With LDA, we obtain for Hg<sub>6</sub>SeTe<sub>5</sub> (space group P3m1) an average volume per atom of 32.9 Å3/atom.
With RPBE, we obtain for an ultrathin sheet of ZrSe<sub>2</sub> an ionization potential (IP) of 5.62 eV.
In the lab, KCdF3 (Pnma) at ambient pressure shows a volume of 16.13 Å³/atom (diffraction). With SevenNet-l3i5+D3(BJ) (machine-learned potential), we obtain for cubic KCdF3 (space group Pm-3m) (at 12 GPa) an average volume per atom of 15.2 Å3/atom.
Calculations on CdZnSSe (space group Pmm2) (uniaxial strain ε = +3.6% along [010]) with Stillinger-Weber (force field) yield an average volume per atom of 24.2 Å3/atom.